formula; symmetry; system; method; remark; result; expt.
HgZnPI; Pmm2; -1% biaxial strain parallel to (001); DFT-LDA; -; electron effective mass m* 0.15 mₑ; -
HfGeSi2O8; P3m1; under 4.5 GPa; DFT (r2SCAN); -; "lattice parameter a 5.484 Å; c-axis length 9.211 Å; calculated density 3.013 g cm⁻³; ⟨dNN⟩ 1.635 Å; shortest O nearest-neighbour distance 1.585 Å; longest O bond length in the first coordination shell 1.920 Å"; -
LiLaV2O7; I-4m2; +3% uniaxial strain along [110]; DFT (r2SCAN); -; average strain perpendicular to the loading direction -1.363 %; -
CdHg5S3Te3; P3m1; -; PET-OMAD-S (machine-learned potential); -; "second-order elastic constant C44 11.29 GPa; ν_VRH 0.369; longitudinal sound speed in the polycrystalline material 2.942 km s⁻¹; shear sound speed (polycrystalline) 1.341 km s⁻¹; Debye temperature from elastic constants 145.2 K"; -
Fe3Co3Si2; R3m; -; WC; -; computed band-gap energy 0.00 eV; -
BiTeI; -; sheet, biaxial strain ε∥ = +1%; BLYP; doubtful; EA 4.50 eV; -
Co4Ni4Si3Ge; Pm; +2% axial strain along [010] at fixed cross-section; DFT (PBE); -; "average DOS within approximately ±0.4 eV of the Fermi level 0.794 states/eV per atom; energy relative to the unstrained structure 4.633 meV per atom; uniaxial tensile stress (negative in compression) 6.503 GPa"; -
TaMoSe4; P-6m2; +1% biaxial strain in the (0001) plane; DFT (r2SCAN); -; computed band-gap energy 0.00 eV; -
magnesium silicide Mg3Si; P63/m; -; DFT (PBEsol); doubtful: the k-mesh, or the interpolation on it, may be too coarse; average DOS within approximately ±0.2 eV of the Fermi level 0.371 states/eV per atom; -
scandium nickel nitride Sc5NiN6; P-3m1; -; DFT (r2SCAN); doubtful; "average DOS within approximately ±0.4 eV of the Fermi level 0.217 states/eV per atom; DOS spin polarization near EF 96.28 %"; -
gamma-In2S3; -; +2% biaxial strain parallel to (0001); PET-OMat-S+D3(BJ) (machine-learned potential); -; volume per atom 22.8 A^3/atom; unstrained In2S3 (R-3c): volume = 21.83 Å³/atom (diffraction)
TiSiC2; P3m1; +1% biaxial strain parallel to (0001); DFT-LDA; -; computed smallest direct gap 1.310 eV; -
tungsten chromium aluminum carbide WCr3Al2C2; P3m1; -; DFT (PBEsol); -; volume per atom 11.5 A^3/atom; -
In4S3Se3; R32; -1.2% biaxial strain parallel to (10-10); r²SCANh; -; computed band-gap energy 0.55 eV; -
FeCoPtNi intermetallic; Pmmm; -0.75% strain applied along the [010] axis; DFT (PBEsol); -; "average DOS within approximately ±0.2 eV of the Fermi level 0.730 states/eV per atom; DOS spin polarization near EF -41.25 %; largest atomic spin magnetic moment 2.829 Bohr magnetons; energy relative to the unstrained structure 0.418 meV per atom; uniaxial tensile stress (negative in compression) -1.322 GPa"; -
In2Ga3AlN6; P3m1; +1.6% biaxial strain in the (11-20) plane; DFT (PBE); doubtful: the gap is so narrow that the bands may be inverted; mh* (harmonic average over directions) 0.298 mₑ; -
manganese niobium oxide MnNb2O6; P42/mnm; -; LDA+U; -; largest atomic spin magnetic moment 4.485 Bohr magnetons; -
sodium lanthanum oxide NaLaO2; R-3m; -; SevenNet-0+D3(BJ) (machine-learned potential); -; lowest zone-center optical phonon frequency (negative if imaginary) 109.3 cm-1; -
strontium zirconium tin oxide Sr2ZrSnO6; I4/m; -; DFT (PBEsol); -; ΔHf -2.89 eV per atom; -
hafnium zirconium titanium selenide HfZrTi2Se8; Pmm2; under +3.6% shear between [100] and [010]; GFN1-xTB (tight binding); doubtful: it relaxed to a cell whose proportions differ from the given one's by over 8%; computed smallest direct gap 0.037 eV; -
PdPt2Co3O6; C2/m; -; DFT (PBE); -; average DOS within approximately ±0.4 eV of the Fermi level 0.269 states/eV per atom; -
Hg3Bi2 intermetallic; Pn-3m; -; PET-MAD-S 1.6 (machine-learned potential); -; ΔHf 0.27 eV per atom; -
manganese nickel nitride Mn3NiN; Pm-3m; -; SCAN; doubtful; ΔHf -0.31 eV per atom; -
Na2Li2TeSe; R3m; -; GW (G0W0@PBE); -; computed smallest direct gap 3.616 eV; -